Simulation summary

tetragonal LiCa$_2$LaTi$_4$O$_{12}$ (I4/mmm) by PBE+U (remark: doubtful) → hole effective mass (harmonic mean over directions) 2.012 m_e
orthorhombic Y$_3$FeB$_7$ (Cmcm) by CHGNet 0.3.0 (machine-learned potential) → mean atomic volume 11.4 Å³ per atom [experiment: volume 11.59 Å³/atom (diffraction)]